stannite-type Cu2ZnGeTe4, ε_[001] = -1.5%, uniaxial
functional: DFT-PBEsol
volume per atom: 26.5 Å³/atom

Pr2MnGe3 in Fmmm
functional: DFT-PBE
volume per atom: 22.6 Å³/atom

In2NSb in R-3m
functional: PET-OMat-S (machine-learned potential)
remark: doubtful: it relaxed to a cell whose proportions differ from the given one's by over 8%
volume per atom: 20.6 Å³/atom

ordered Hg0.5Zn0.5Te in R3m
functional: DFT-PBE
volume per atom: 33.6 Å³/atom

LaMn2Si2 in I4/mmm, ε_[110] = +3%, uniaxial
functional: DFT-PBE
volume per atom: 17.3 Å³/atom
experiment: unstrained LaMn2Si2 (I4/mmm): volume = 17.96 Å³/atom (diffraction)

In2Al2PAs3 in R3m
functional: MACE-MPA-0 (machine-learned potential)
volume per atom: 25.5 Å³/atom

Mn3Co2Ni in Cmmm
functional: DFT-PBEsol
volume per atom: 11.4 Å³/atom

BiLaO3 in R3c, pressurized to 5 GPa
functional: DFT-PBEsol
volume per atom: 15.5 Å³/atom

rock-salt InN
functional: PET-OMat-S (machine-learned potential)
volume per atom: 13.1 Å³/atom
experiment: InN (P63mc): volume = 15.39 Å³/atom (diffraction)

CdI2-type HfSe2, pressurized to 3 GPa
functional: r²SCAN+D3(BJ)
volume per atom: 23.4 Å³/atom

Cs2Sn2Cl3Br3 in P4mm
functional: DFT-PBE
volume per atom: 38.2 Å³/atom

ordered In0.5Ga0.5S in I222
functional: MACE-MPA-0 (machine-learned potential)
volume per atom: 24.3 Å³/atom

Ga3Al2AsSb4 in Imm2
functional: DFT-PBEsol
volume per atom: 27.6 Å³/atom

WVS4 in P-3m1, -2% isotropic strain within the (0001) plane
functional: PBE+D3(BJ)
volume per atom: 16.4 Å³/atom

Ga2PAs in P3m1, -2% biaxial strain in the (10-10) plane
functional: r²SCAN+D3(BJ)
volume per atom: 20.6 Å³/atom

CoPt2Ni in Cmmm
functional: DFT-PBE
volume per atom: 13.5 Å³/atom

alumotantite (AlTaO4), -1% isotropic strain within the (100) plane
functional: DFT-PBE
volume per atom: 10.2 Å³/atom
experiment: unstrained AlTaO4 (Pbcn): volume = 10.06 Å³/atom (diffraction)

Ti2HfCN2 in P3m1
functional: RPBE
volume per atom: 10.7 Å³/atom

Fe2CoNiB2 in Pma2
functional: DFT-PBEsol
volume per atom: 8.5 Å³/atom

MoAg in Cmmm
functional: DFT-PBEsol
volume per atom: 15.7 Å³/atom

SrMnSi2 in I4/mmm, pressurized to 8 GPa
functional: DFT-PBE
volume per atom: 19.0 Å³/atom

VWO5 in I4mm
functional: MACE-MPA-0 (machine-learned potential)
volume per atom: 17.5 Å³/atom

cubic ZrO2 in Fm-3m, pressurized to 9 GPa
functional: DFT-PBEsol
volume per atom: 10.5 Å³/atom
experiment: ZrO2 (Fm-3m) at ambient pressure: volume = 10.99 Å³/atom (diffraction)

HfGeO4 in Cmmm, ε_[010] = +0.75%, uniaxial
functional: MACE-MPA-0 (machine-learned potential)
volume per atom: 11.3 Å³/atom
experiment: unstrained HfGeO4 (I41/a): volume = 10.34 Å³/atom (diffraction)